Simulation summary

Hf3ZrTi2N6 (space group P-1, #2) by r2SCAN+SOC (remark: doubtful: it includes the strain energy of another functional's geometry) => formation energy -1.89 eV/atom
27R-SiC (space group R3m, #160) by DFT (PBE) (remark: doubtful: it includes the strain energy of another functional's geometry) => formation energy -0.24 eV/atom [measured: SiC (phase not stated): formation enthalpy -65.3 kJ/mol (298 K)]
BiFe2AlO6 (space group R3, #146) by DFT (PBE) => formation energy -1.59 eV/atom
CaPbTi2O6 (space group I-42m) by MACE-MPA-0 (machine-learned potential) => formation energy -2.85 eV/atom
YPbPS (space group P4/mmm, #123) by rVV10 (remark: doubtful: it includes the strain energy of another functional's geometry) => formation energy -1.13 eV/atom
InGaSe2 (space group R3m, #160) by vdW-DF-cx => formation energy -0.53 eV/atom
Hf3CN (space group R-3, #148) by SCAN (remark: doubtful: it includes the strain energy of another functional's geometry) => formation energy -1.15 eV/atom
Sc2ZnO4 (space group R3m, #160) by DFT-LDA (remark: doubtful: it includes the strain energy of another functional's geometry) => formation energy -3.37 eV/atom
Sr4Bi2PN (space group Amm2, #38) by MACE-MPA-0 (machine-learned potential) => formation energy -0.71 eV/atom
In2Al3NP4 (space group R3m, #160) by DFT (PBEsol) => formation energy -0.33 eV/atom
WC3O8 (space group C2, #5) by r2SCAN meta-GGA (remark: doubtful: it includes the strain energy of another functional's geometry) => formation energy -1.03 eV/atom
Y4PS3 (space group Pm-3m, #221) by DFT (PBE) => formation energy -1.97 eV/atom
PbZn2SeTe2 (space group Imm2, #44) by r2SCAN meta-GGA => formation energy -0.48 eV/atom
Sb3N5 (space group Imm2, #44) by PET-OMat-S (machine-learned potential) => formation energy 0.70 eV/atom
MgSnSe2 (space group P4/nmm) by MACE-MPA-0 (machine-learned potential) (remark: doubtful: it includes the strain energy of another functional's geometry) => formation energy -0.61 eV/atom
SnGe (space group F-43m) by DFT (PBE) => formation energy 0.03 eV/atom
ilmenite AgSbO3 (space group R-3, #148) by DFT (PBE) (remark: doubtful: it includes the strain energy of another functional's geometry) => formation energy -0.74 eV/atom
Mn2FePd3 (space group Cmmm, #65) by DFT (PBE) (remark: doubtful: it includes the strain energy of another functional's geometry) => formation energy 0.04 eV/atom
PtSi (space group P63mc, #186) by rSCAN (remark: doubtful: it includes the strain energy of another functional's geometry) => formation energy -0.36 eV/atom [measured: PtSi (Pnma): formation enthalpy -120 kJ/mol (298.15 K)]
In5PSb4 (space group R3m, #160) by DFT (PBEsol) (remark: doubtful: it includes the strain energy of another functional's geometry) => formation energy -0.06 eV/atom
Ca2ScTaO6 (space group P4/mmm, #123) by DFT (PBEsol) => formation energy -3.15 eV/atom
CuMgS2 (space group C2/m, #12) by PET-OMAD-S (machine-learned potential) => formation energy -0.75 eV/atom
TiAl3O6 (space group R3, #146) by DFT (PBE) (remark: doubtful: it includes the strain energy of another functional's geometry) => formation energy -2.91 eV/atom
PdNiSi2 (space group Pmn21) by DFT (PBEsol) => formation energy -0.56 eV/atom
ZrWN (space group Cm) by r2SCAN meta-GGA => formation energy -0.85 eV/atom
Co3Pt3Al2 (space group Fmmm, #69) by MACE-MPA-0 (machine-learned potential) => formation energy -0.47 eV/atom
CdHgS2 (space group P-4m2) by DFT (PBEsol) => formation energy -0.39 eV/atom
In5GaN6 (space group Cm, #8) by DFT (PBEsol) (remark: doubtful: it includes the strain energy of another functional's geometry) => formation energy -0.10 eV/atom
NaAsSe2 (space group R-3m) by PET-OMat-S (machine-learned potential) => formation energy -0.51 eV/atom
HfZr3TiN5 (space group Cm, #8) by DFT (PBEsol) => formation energy -1.94 eV/atom
Ba2YTaO6 (space group P4/mmm, #123) by DFT-LDA (remark: doubtful: it includes the strain energy of another functional's geometry) => formation energy -3.54 eV/atom
Sr2AsF (space group P4/mmm, #123) by DFT-LDA => formation energy -2.37 eV/atom